Calculated properties

tetragonal GaNbO<sub>4</sub> (space group I4<sub>1</sub>md, No. 109), (110) surface plane, t<sub>film</sub> = 7.0 Å / r²SCAN+rVV10 / IP: 8.15 eV
monoclinic Cs<sub>2</sub>PbZn<sub>2</sub>S<sub>4</sub> (space group C2/m, No. 12) / HSE06 hybrid DFT / lattice parameter along the a axis: 16.02 Å / b-axis lattice constant: 4.117 Å / c: 8.183 Å / calculated density: 4.789 g cm⁻³ / mean NN distance: 2.667 Å / lattice angle β of the conventional cell: 109.9 deg
orthorhombic CaAg<sub>2</sub>TeSe<sub>4</sub> (space group Imma, No. 74), neutral Ag vacancy defect (VAg) (site 1 of 2), 32-site supercell / BEEF-vdW / N(E) within ~0.4 eV of E<sub>F</sub>: 0.389 states/eV per atom
monoclinic Hf<sub>2</sub>TiCu<sub>4</sub>Si<sub>4</sub> (space group C2/m, No. 12), neutral Cu antisite on the Si site (CuSi) (next to 2 Cu, 4 Hf, 1 Si and 2 Ti), 33-site supercell / HISS / N(E) within ~0.4 eV of E<sub>F</sub>: 0.283 states/eV per atom
tetragonal ordered CdS<sub>0.4</sub>Se<sub>0.6</sub> (space group I-4m2, No. 119), (100) surface plane, t<sub>film</sub> = 8.5 Å / HSE06 hybrid DFT / surface formation energy: 0.34 J m-2
rhombohedral La<sub>2</sub>CoAlO<sub>6</sub> (space group R-3, No. 148) / PBEsol+SOC / calculated gap between the highest occupied and lowest unoccupied levels: 0.748 eV
β-InSe, substitutional C on the In site (CIn), 1/16 substitution / rVV10 / substitution energy E<sub>sub</sub>: 4.79 eV
L12 ScRh<sub>3</sub> / r2SCAN meta-GGA / volume: 14.8 A^3/atom [expt.: volume 14.81 Å³/atom (diffraction)]
hexagonal TaNbW<sub>2</sub>S<sub>8</sub> (space group P-6m2, No. 187), substitutional N on the S site (NS) (site 2 of 4), 1/24 substitution / r²SCAN+D3(BJ) / N(E) within ~0.4 eV of E<sub>F</sub>: 0.380 states/eV per atom
rhombohedral PtNiO<sub>2</sub> (space group R-3m, No. 166), (11-20) surface plane, t<sub>film</sub> = 4.3 Å / r2SCAN meta-GGA (remark: not the ground state; doubtful: the cell isn't fully relaxed) / net magnetic moment μ: 0.27 Bohr magnetons per atom
Ni3Fe (space group P63/mmc), Ru substituting for Fe, 1 in 6 / GGA-PBEsol / substitution energy E<sub>sub</sub>: 0.82 eV
monoclinic Ga<sub>3</sub>Al<sub>3</sub>P<sub>4</sub>As<sub>2</sub> (space group Cm, No. 8), substitutional Zn on the Ga site (ZnGa) (site 3 of 3), 1/9 substitution / r2SCAN meta-GGA / substitution energy E<sub>sub</sub>: 1.00 eV
tetragonal La<sub>2</sub>AgSi<sub>2</sub> (space group P4/mbm, No. 127), neutral B interstitial defect (B<sub>i</sub>), 30-site supercell / r2SCAN meta-GGA / maximum host-atom displacement Δr<sub>max</sub>: 0.675 Å
BaPt2P (space group Fddd) / OFR2 / N(E) within ~0.4 eV of E<sub>F</sub>: 0.360 states/eV per atom
orthorhombic Mo<sub>3</sub>PbO<sub>8</sub> (space group Immm, No. 71) / HSE06 hybrid DFT (remark: doubtful: it includes the strain energy of another functional's geometry) / enthalpy of mixing ΔH<sub>mix</sub> from the P42/mnm end members PbO<sub>2</sub> and MoO<sub>2</sub>: -7.521 meV/atom
CaAuBi2 (space group P4/nmm) / r2SCAN meta-GGA / volume: 26.9 A^3/atom